Pd5Cu2 (C2/m) by PBE -> shortest interatomic contact 2.648 Å
L12 InNi3(111) slab, 4.3 Å film by RPBE (remark: doubtful: it includes the strain energy of another functional's geometry) -> specific surface energy 1.25 J/m²
tetragonal BaO2 (I4/mmm), (001) surface, 10.4 Å film by LDA -> valence band maximum below the vacuum level 4.74 eV
Pb2Al2ZrCa(100) slab (I4mm), 8.5 Å film by PBEsol (remark: doubtful: it includes the strain energy of another functional's geometry) -> specific surface energy 0.98 J/m²
Ca2N (R-3m) by r2SCAN (remark: doubtful: it includes the strain energy of another functional's geometry) -> heat of formation -0.90 eV per atom
Bi2Sb4Se6Te3 (C2/m), sheet, 2 layers by r2SCAN+D3(BJ) -> valence band maximum below the vacuum level 5.38 eV
CoFe2(010) slab (Fmmm), 7.9 Å film by PBEsol -> electron work function 5.02 eV
CuCoGeSi(010) slab (Pmc21), 11.5 Å film by PBEsol -> electronic density of states near the Fermi level (within about 0.2 eV) 0.541 states/eV per atom
Pd3P2S8 (P-3m1), tin atom occupying a phosphorus lattice site (SnP), 1 in 4 by PBE+D3(BJ) (remark: doubtful: the moment doesn't fit the electron count, so bands are partly filled on this k-mesh) -> calculated largest Eg near the Fermi energy 1.091 eV, calculated energy separation between the highest filled and lowest empty states 0.000 eV [experimental value: undoped Pd3P2S8 (P-3m1): band gap = 2.12 eV]
CdZnO2 (Pmc21), (010) surface, 12.1 Å film by PBE -> valence band maximum below the vacuum level 5.52 eV
Nb2Ti4C3N3 (Pm) by LAK -> atomic volume 10.6 Å3/atom
marcasite FeS2, antimony atom occupying a sulfur lattice site (SbS), 1 in 16 by r2SCAN (remark: doubtful: it includes the strain energy of another functional's geometry) -> substitutional energy 2.15 eV
rock-salt CdO(110) slab, 5.1 Å film by MACE-MPA-0 (machine-learned potential) -> specific surface energy 1.16 J/m² [experimental value: CdO (Fm-3m): mean surface energy = 0.5 J/m² (rough surface enthalpy from heat of dissolution of powder, heat of solution calorimetry)]
InAl2GaAs3Sb (Cm) by SevenNet-l3i5+D3(BJ) (machine-learned potential) -> heat of formation -0.24 eV per atom
Sr2H3I (P-3m1) by PBE -> calculated largest Eg near the Fermi energy 2.068 eV, calculated energy separation between the highest filled and lowest empty states 2.068 eV
melilite-type La2Si3N4O3(100) slab, 11.7 Å film by r2SCAN -> valence band maximum below the vacuum level 4.15 eV
PtZrS2Se2 (P3m1), neutral selenium-on-platinum antisite defect (SePt), 24-atom cell by r2SCAN+D3(BJ) -> electronic density of states near the Fermi level (within about 0.4 eV) 0.126 states/eV per atom
Al2SeS (R3m), two-dimensional crystal, 2 layers by LDA (remark: doubtful) -> electron affinity χ 4.15 eV
Sn2ZnMg3Si2N8 (C2) by vdW-DF2 (remark: doubtful: it includes the strain energy of another functional's geometry) -> heat of formation -0.81 eV per atom
L10 NiFe (P4/mmm), (110) surface, 8.7 Å film by PBEsol -> specific surface energy 2.76 J/m²
Ga2S2Te (I41md), neutral gallium-on-tellurium antisite defect (GaTe), 30-atom cell by HSE06@PBE -> calculated largest Eg near the Fermi energy 0.745 eV, calculated energy separation between the highest filled and lowest empty states 0.745 eV, net magnetic moment of the simulation cell (spin only) 0.999 μB, maximum local spin moment 0.189 μB
Ti3ZrSi8 (Amm2), neutral titanium vacancy defect (VTi) (site 1 of 2), 36-atom cell, from the pure elements by PBEsol -> formation enthalpy 3.11 eV
rutile-type IrO2(100) slab, 6.8 Å film by r2SCAN+D3(BJ) -> specific surface energy 2.63 J/m²
Ni2GeSi (P21/m) by r2SCAN (remark: doubtful: it includes the strain energy of another functional's geometry) -> heat of formation -0.36 eV per atom